| crystal | space group | system | functional | remark | average volume per atom [Å3/atom] | expt. |
|---|---|---|---|---|---|---|
| W2MoCrN4 | P-3m1 | -3% uniaxial strain along [0001] | DFT (PBEsol) | doubtful | 9.3 | - |
| rhombohedral SnPbSSe | R3m | +1.6% (0001) biaxial strain | DFT (LDA) | - | 26.0 | - |
| rhombohedral HfVCN | R3m | -1% (0001) biaxial strain | WC | - | 10.2 | - |
| rhombohedral BiScY2O6 | R3 | - | SevenNet-0 (machine-learned potential) | - | 14.7 | - |
| hexagonal NbBaO3 | P63/mmc | - | DFT (PBEsol) | - | 14.3 | NbBaO3 (Pm-3m): volume 13.18 Å³/atom (diffraction) |
| rhombohedral AgCrS2 (silver chromium disulfide) | R3m | -4.5% (0001) biaxial strain | PET-OMat-S (machine-learned potential) | - | 17.5 | unstrained AgCrS2 (R3m): volume 18.11 Å³/atom (diffraction) |
| trigonal ordered HfPtS0.5Se3.5 | P3m1 | - | PBE+D3(BJ) | - | 22.2 | - |
| Y2O3 | R-3c | - | PET-MAD-S 1.6 (machine-learned potential) | - | 14.6 | Y2O3 (Ia-3): volume 14.90 Å³/atom (295 K, diffraction) |
| NaCdC12 | P6/mmm | - | GFN1-xTB (tight binding) | - | 12.5 | - |
| monoclinic NbO2 (niobium(IV) oxide) | C2/m | +1.2% (100) biaxial strain | WC | - | 13.4 | unstrained NbO2 (I41/a): volume 11.72 Å³/atom (diffraction) |
| cubic strontium titanium trioxide | Pm-3m | - | DFT (PBE) | - | 12.2 | volume 11.85 Å³/atom (diffraction) |
| trigonal ordered Ga0.25Al0.75N | P3m1 | -1.6% [0001] uniaxial strain | PET-OMAD-S+D3(BJ) (machine-learned potential) | - | 10.4 | - |
| monoclinic YTaO4 (yttrium orthotantalate) | P21 | +1.6% (001) biaxial strain | PET-OMat-S+D3(BJ) (machine-learned potential) | - | 12.1 | unstrained YTaO4 (P2/c): volume 12.22 Å³/atom (diffraction) |
| cubic MoSi2 (moly disilicide) | Fm-3m | - | CHGNet 0.3.0 (machine-learned potential) | - | 17.6 | MoSi2 (I4/mmm): volume 13.42 Å³/atom (diffraction) |
| trigonal ordered Ga0.5Al0.5As | P3m1 | - | GFN1-xTB (tight binding) | - | 22.8 | - |
| Tl2ClBr | R-3m | - | WC | - | 33.6 | - |
| rhombohedral ordered GaTe0.5S0.5 | R-3m | - | DFT (PBE) | - | 22.6 | - |
| B2 WMo | Pm-3m | -4.5% uniaxial strain along [111] | DFT (r2SCAN) | - | 15.4 | - |
| trigonal Al2InAs3 | P3m1 | -1% (0001) biaxial strain | DFT (PBEsol) | - | 24.2 | - |
| monoclinic MoW2TaSi8 | P2/m | - | DFT (r2SCAN) | - | 13.7 | - |
| orthorhombic MoW6 | Fmmm | -1% (010) biaxial strain | GFN1-xTB (tight binding) | - | 17.1 | - |
| LuInGaAlO6 | Cm | -1.2% uniaxial strain along [010] | DFT (PBE) | - | 11.8 | - |
| TeI2 | P42/mnm | at 1 GPa | SevenNet-0+D3(BJ) (machine-learned potential) | doubtful: it relaxed to a cell whose proportions differ from the given one's by over 8% | 38.7 | - |
| Ni3TeO6 | R3 | spins alternating (10-10) planes | DFT (PBEsol) | - | 10.2 | Ni3TeO6 (R3): volume 10.34 Å³/atom (diffraction) |
| trigonal ordered Mg0.5Cd0.5S | P3m1 | - | PET-OMAD-S (machine-learned potential) | - | 23.6 | - |
| trigonal SnSi2 | P3m1 | - | PET-OMAD-S (machine-learned potential) | - | 24.4 | - |
| orthorhombic NiFeB2 | Amm2 | - | DFT (PBEsol) | - | 7.8 | - |
| GeSiCSn | Pmm2 | at 8 GPa | PET-MAD-S 1.6 (machine-learned potential) | - | 16.8 | - |
| monoclinic TaY2SbO8 | Cm | - | DFT (PBE) | - | 13.5 | - |
| CoWP | Pnma | - | DFT (PBE) | - | 12.2 | - |
| tetragonal ordered In0.5Al0.5P | P-4m2 | - | PET-OMat-S (machine-learned potential) | - | 23.4 | - |
| trigonal ordered Ge0.5Si4.5C | P3m1 | +1.5% (0001) biaxial strain | GFN1-xTB (tight binding) | - | 19.1 | - |